Simulation summary

crystal; space group; case; measured; theory; result
trigonal ZrMoSe3Te; P3m1, trigonal; at 1 GPa; -; r²SCAN+rVV10; density of states within about 0.2 eV of the Fermi level 0.359 states/eV per atom
trigonal RhPtNiAl3; P3m1, trigonal; (0001) biaxial strain, ε∥ = -4.5%, ε⊥ = 0; -; r²SCAN; "resistivity times mean free path, ρλ (along c) 8.175 10⁻¹⁶ Ω m²; energy relative to the unstrained cell 89.06 meV/atom; mean in-plane stress, positive in tension -26.73 GPa"
monoclinic In2S3 (indium sulfide); Cm, monoclinic; -; In2S3 (R-3c): volume 21.83 Å³/atom (diffraction); r²SCAN+D3(BJ); volume 23 Å³ per atom
orthorhombic Mo2RhNi; Pmmm, orthorhombic; -; -; BEEF-vdW; volume 14 Å³ per atom